DFT results

ScBiO3 (scandium bismuth oxide) [Cc], biaxially strained by -3% in the (001) plane | r2SCAN | volume 13.2 Å^3/atom; vs experimental value: unstrained ScBiO3 (C2): volume 13.73 Å³/atom (diffraction)